Computed values

crystal; symmetry; system; functional; remark; result; measured
PbCdSe₂; P3m1; -; PBEsol0; -; computed min. direct gap 2.808 eV; -
Fe₄Zr₄Ge₇; Fmmm; -; DFT (PBE); -; E_f -0.56 eV/atom; -
Si2CGe; P3m1; +1.5% uniaxial strain along [1-100]; DFT (PBEsol); -; average volume per atom 15.0 Å³/atom; -
GaSbSeTe₂; -; atomically thin sheet; DFT (PBE); doubtful; EA 4.60 eV; -
Pt6TiSi2; P-6; -; rSCAN; -; average volume per atom 15.0 Å³/atom; -
Pb2ZrSnO6; Amm2; -; DFT (PBEsol); -; "density ρ 8.502 g/cm³; mean nearest-neighbour distance 2.137 Å; unit-cell parameter a 4.127 Å; cell parameter along the b axis 8.210 Å; lattice parameter c 8.305 Å; ⟨d⟩ from the Zr site to its 6 NNs 2.082 Å"; -
CaPd2P2; I4/mmm; -; PET-OMat-S (machine-learned potential); -; E_f -0.86 eV/atom; -
LuTlSeTe; R3m; -; DFT (PBE); -; "density ρ 7.760 g/cm³; mean nearest-neighbour distance 3.040 Å; unit-cell parameter a 4.249 Å; lattice parameter c 24.06 Å; ⟨d⟩ from the Lu site to its 6 NNs 2.950 Å"; -
PtAgGa₄; P4/mmm; -; DFT (PBE); -; E_f -0.11 eV/atom; -
WTiSi₄; C2/m; -; DFT-LDA; -; average volume per atom 13.4 Å³/atom; -
ordered Si₀.₅Ge₀.₅; Pmma; -1.2% (100) biaxial strain; DFT (PBE); -; computed E_gap 0.32 eV; Si0.5Ge0.5 (alloy, amorphous): optical gap = 1.45 eV (film, hydrogenated a-Si,Ge:H, about 50 at.% Ge, glow discharge, Tauc plot)
In₂ScAlN₄; Pm; biaxially strained by +3% in the (100) plane, cell otherwise fixed; revTPSS; -; computed min. direct gap 0.770 eV; -
PbSn; I4̄m2; 4 GPa; DFT-LDA; -; "near-Fermi-level density of states (DOS, window half-width ≈ 0.2 eV) 0.525 states/eV per atom; mean Fermi velocity ⟨v_F⟩ 12.32 10⁵ m/s"; -
CdZn3Te4; P3m1; -; PBE+D4; -; average volume per atom 29.8 Å³/atom; -
B2 CoFe; Pm3̄m; -; DFT (PBEsol); -; average volume per atom 11.1 Å³/atom; volume = 11.66 Å³/atom (diffraction)
KSrVO₄; Pnma; -; DFT (PBE); -; "unit-cell parameter a 7.532 Å; cell parameter along the b axis 5.929 Å; lattice parameter c 10.09 Å; density ρ 3.561 g/cm³; mean nearest-neighbour distance 1.968 Å; shortest center-to-vertex distance in the Sr coordination polyhedron 2.580 Å"; a = 7.4, b = 5.812, c = 9.961 Å (diffraction, on the paper's own axes)